Calculated properties

ZnO / PBEsol+D3(BJ) / computed smallest direct gap 0.658 eV [measured: band gap 3.37 eV (powder, 10 K, photoluminescence)]
layered LiRhO2 (space group R-3m) / HSE03 / computed band gap 3.14 eV
full-Heusler TaFe2Al (space group Fm-3m) / PBEsol / density 10.63 g/cm³ / mean distance to the nearest neighbour 2.531 Å / lattice constant a 5.846 Å / mean distance from the Ta site to its 8 nearest neighbours 2.531 Å
GeZn5O6 (space group P3m1, #156) / SevenNet-0 (machine-learned potential) (remark: without LO-TO splitting) / highest zone-center phonon frequency 520 cm⁻¹